Task: estimate the r²SCAN result for L12 Cu3Au.
Answer: mean atomic volume 13.0 Å³/atom
Experiment gives Cu3Au (Pm-3m) a volume of 13.08 Å³/atom (diffraction).

Q: What does r2SCAN+DMFT at 600 K with a fixed double counting, paramagnetic give for CaFe4Al8 (space group #139)?
A: The band gap of the paramagnetic state from DMFT is 0.0 eV.

Q: What does r2SCAN+rVV10 give for KAl2(PO4)2F·4H2O (space group #32)?
A: The rigidity modulus is 38 GPa and the elastic modulus (E) is 94 GPa.

Task: estimate the HSE result for zinc blende ZnS.
Answer: computed Eg 3.43 eV
Experiment gives it a band gap of 3.6 eV (sphalerite).

Task: estimate the r²SCAN result for anti-Ruddlesden-Popper Ca4Sb2O (space group #139).
Answer: net spin moment 0.00 μ_B/atom

Task: estimate the r²SCAN result for Zn3Al2Se6 (space group #146).
Answer: ρ 4.56 g/cm³, E_compound − E_competing phases 21 meV/atom and cohesive energy 3.35 eV atom⁻¹

Q: What does the RPA on formation and cohesion (on r2SCAN's orbitals) give for LiC3H2N7·H2O (space group P-1)?
A: The cohesive energy E_coh from ACFDT-RPA is 4.34 eV atom⁻¹ and the formation energy E_f at the RPA level is -0.09 eV atom⁻¹.

Q: What does r2SCAN+U give for Ca3Mn2O7 (space group Cmc21)?
A: The B0 is 165 GPa.

Task: estimate the r²SCAN result for the Cs2Pd3(001) surface (space group #12).
Answer: workfunction 1.77 eV

Q: What does r²SCAN give for SnGe2O6 (space group #15)?
A: The ρ is 5.00 g/cm³, the E_compound − E_competing phases is 78 meV/atom and the cohesive energy is 4.88 eV atom⁻¹.

Task: estimate the HSE result for BaSbF5 (space group Pbcm).
Answer: computed direct band gap 6.22 eV

Q: What does r²SCAN give for the Bi5Ru2O12(10-1) surface (space group #12)?
A: The surface energy σ is 0.36 J/m^2.

Q: What does r²SCAN give for CrB-type CaSi (space group #63)?
A: The computed Eg is 0.00 eV.

Task: estimate the r²SCAN result for MnFeO(PO4) (space group #62).
Answer: net spin moment 0.00 μ_B/atom

Q: What does r2SCAN+rVV10 give for chalcopyrite GaSb0.5As0.5?
A: The rigidity modulus is 41 GPa and the elastic modulus (E) is 101 GPa.

Task: estimate the r²SCAN result for TiTa2O6 (space group P42/mnm).
Answer: mean atomic volume 11.6 Å³/atom

Task: estimate the HSE06+D3 result for ordered ZnTe0.2Se0.8 (space group #119).
Answer: computed Eg 2.17 eV

Q: What does r²SCAN give for Ba2YRuO6 (space group Fm-3m)?
A: The formation energy from the elements is -2.75 eV atom⁻¹.

Q: What does r²SCAN give for La3AlO6 (space group Cmc21)?
A: The r2SCAN full-QHA average linear CTE at 300 K is 9.7 ×10⁻⁶ K⁻¹ and the proportion of the positive part of the thermal expansion coefficient α at 300 K cancelled by phonons with Grüneisen parameter γ < 0, from the r2SCAN functional is 0.00 %.

Task: estimate the r²SCAN result for LiSm2Ir2 (space group #71).
Answer: mean atomic volume 20.7 Å³/atom

Q: What does r²SCAN give for the BaSb2O6(0001) surface (space group #162) (remark: may be polar)?
A: The surface energy σ is 2.11 J/m^2.

Task: estimate the r²SCAN result for Al2Si2O7 (space group C2/c).
Answer: ρ 3.19 g/cm³, E_compound − E_competing phases 8 meV/atom and cohesive energy 6.44 eV atom⁻¹
In experiments on Al2Si2O7 (metakaolinite), the density is 2.6 g/cm³ (298 K).

Q: What does r2SCAN+rVV10 give for AlSe (space group #160)?
A: The rigidity modulus is 19 GPa and the elastic modulus (E) is 47 GPa.

Task: estimate the r²SCAN result for Cr3Ir7 (space group #12).
Answer: B0 292 GPa

Q: What does r²SCAN give for the La5Ag3(103) surface (space group #140)?
A: The surface energy σ is 0.84 J/m^2.

Task: estimate the r2SCAN+U result for FeTaO4 (space group #109).
Answer: formation energy from the elements -2.57 eV atom⁻¹

Q: What does HSE give for Sr2HCl2F (space group #129)?
A: The computed direct band gap is 5.26 eV.

Q: What does HSE give for Ca2Ge (space group #62)?
A: The computed direct band gap is 0.74 eV.

Task: estimate the PBEsol, with HSE06's band energies result for zinc-blende InP (space group F-43m) (carriers: electrons).
Answer: μn from full matrix elements, maximum over axes 4900 cm2/V·s, weighted electron mobility μ(m*_DOS/me)^(3/2) 120 cm2/V·s, electron momentum relaxation time 260 fs, thermopower magnitude at an electron density of 10¹⁸ cm⁻³ from the same model 150 μV K⁻¹, share of electron resistivity from LA and TA phonon scattering (nearest 5%) 0.00 % and HSE06 electron DOS effective mass 0.09 m_e

Q: What does G0W0@r2SCAN, before the exciton give for Sm2WN4 (space group #70) (remark: 4f levels left out)?
A: The computed Eg (G0W0, no excitonic correction) is 2.36 eV.

Task: estimate the r2SCAN+rVV10 result for CuTaF6 (space group R-3).
Answer: ρ 5.65 g/cm³, E_compound − E_competing phases 61 meV/atom and cohesive energy 5.14 eV atom⁻¹

Q: What does r²SCAN give for Pu3Co (space group Cmcm)?
A: The formation energy from the elements is -0.03 eV atom⁻¹.